rubidium tellurite in P321, #150, +1.5% biaxial strain in the (0001) plane; HSE06 hybrid DFT; calculated direct band gap 4.977 eV; E_strained − E_unstrained 1.702 meV per atom; average of the two in-plane principal stresses (tension taken as positive) 0.749 GPa
carborundum in I2_12_12_1, #24, at 5 GPa; r2SCAN meta-GGA; cell volume per atom 11 Å3/atom [measured: SiC (R3m) at ambient pressure: volume 10.33 Å³/atom (diffraction)]
ordered AlP0.2Sb0.8 in I-4, #82; PET-OMat-S+D3(BJ) (machine-learned potential); incompressibility 60 GPa
WNbMoAl in P4mm, #99; optB88-vdW (remark: doubtful); average vF 2.891 10⁵ m/s